CHGNet 0.3.0 (machine-learned potential) gives Ba2BiTaO6 (P4/mmm) (at 3 GPa) a volume of 16.0 Å³/atom.

MACE-MPA-0 (machine-learned potential) gives tetragonal Ba2MnFeO6 (No. 123) a bulk modulus of 117 GPa.

PET-MAD-S 1.6 (machine-learned potential) gives a 2D slab of NbS2 (keeping the NbSe2 lattice) a lowest optical phonon at the zone centre (negative if imaginary) of 207.4 cm⁻¹.

PBEsol gives Sc2O2S (P63/mmc) (+1% uniaxial strain along [1-100]) a mean electron mass of 0.79 m_e.

PBE+D3(BJ) gives NaSb2NbO6 (P4mm) an energy of formation of -1.73 eV/atom.

PBEsol+D3(BJ) predicts that monoclinic GaAl3As4 (No. 6) (under +1.5% shear between [001] and [100]) has a calculated smallest direct gap of 0.984 eV. In experiments on unstrained Ga0.25Al0.75As (alloy, F-43m), the smallest direct gap is 2.42 eV (300 K, Schottky barrier photoresponse).

SevenNet-0 (machine-learned potential) predicts that trigonal HfNb2CN2 (No. 156) has a shear modulus (Hill average) of 96.75 GPa, a Young's modulus (Hill average) of 263.1 GPa, an elastic constant C11 of 422.9 GPa, an elastic constant C12 of 232.4 GPa, an elastic constant C13 of 268.7 GPa and an elastic constant C33 of 429.7 GPa.

PBEsol predicts that orthorhombic NbZr2TiO8 (No. 21) (remark: doubtful) has a net moment of 0.04 μB/atom.

PBE+D3(BJ) predicts that MoVS4 (P-6m2) (-2.4% biaxial strain in the (0001) plane) has a density of states within about 0.2 eV of the Fermi level of 0.358 states/eV per atom, a spin polarisation near the Fermi level of -19.58 %, a largest spin moment on one atom of 0.475 μB, an energy relative to the unstrained cell of 15.91 meV/atom and a mean in-plane stress, positive in tension of -6.475 GPa.

r2SCAN predicts that rhombohedral Ta8C5 (No. 166) (uniaxial strain ε = +3% along [0001]) has a density of states within about 0.4 eV of the Fermi level of 0.413 states/eV per atom, an energy relative to the unstrained cell of 11.26 meV/atom and a uniaxial stress, positive in tension of 9.263 GPa.

r2SCAN gives orthorhombic In3Ga (No. 65) a lowest optical phonon at the zone centre (negative if imaginary) of 14.83 cm⁻¹.

AM05 gives cubic K (No. 229) a density of states within about 0.2 eV of the Fermi level of 0.741 states/eV per atom and a mean Fermi velocity of 8.457 10⁵ m/s.

PBE gives Hf2Ti2C3N (R-3m) (-1.5% uniaxial strain along [0001]) a volume of 11.1 Å³/atom.

LDA gives cubic PtSb2 (No. 205) (keeping the AuSb2 lattice) (remark: without LO-TO splitting) a top optical phonon of 171 cm-1. In experiments on unstrained PtSb2 (Pa-3), the highest zone-centre phonon is 202 cm⁻¹ (single crystal, 295 K, far-infrared reflectivity).

PBE predicts that orthorhombic W4Ag3 (No. 42) (uniaxial strain ε = -1.5% along [001]) has a volume of 16.6 Å³/atom.

PBE gives orthorhombic KLaSn2O6 (No. 38) (biaxially strained by +2% in the (010) plane) (remark: doubtful) a hole mass (harmonic mean over directions) of 1.786 m_e and an energy relative to the unstrained cell of 7.813 meV/atom.

PBEsol predicts that cubic ZrO2 (No. 225) (under 8 GPa pressure) has a volume of 10.4 Å³/atom. Measurements on ZrO2 (Fm-3m) at ambient pressure find a volume of 10.99 Å³/atom (diffraction).

PBE predicts that perovskite KCoF3 (Pm-3m) (remark: doubtful) has a density of states within about 0.4 eV of the Fermi level of 0.770 states/eV per atom and a largest spin moment on one atom of 2.484 μB. Experimentally, it has an ordered moment of 3.3 μB (perovskite, for Co).

PBEsol predicts that BiRuAl2O6 (R3) has a volume of 10.4 Å³/atom.

PET-OMat-S (machine-learned potential) predicts that orthorhombic Ag3PS4 (No. 31) has a volume of 22.0 Å³/atom. As measured, it has a volume of 21.32 Å³/atom (diffraction).

r2SCAN predicts that tetragonal K5Fe2VO6 (No. 122) has a largest spin moment on one atom of 3.460 μB.

PBE+D3(BJ) gives trigonal TaMoS3Se (No. 156) (biaxially strained by -2% in the (0001) plane) a volume of 18.0 Å³/atom.

r2SCAN predicts that a 2D slab of CrOI (remark: not the ground state) has a mean electron mass of 1.04 m_e.

PET-MAD-S 1.6 (machine-learned potential) predicts that rhombohedral perovskite KNbO3 (uniaxial strain ε = -2% along [0001]) has a volume of 12.9 Å³/atom. Measurements on unstrained KNbO3 (P4mm) find a volume of 12.98 Å³/atom (diffraction).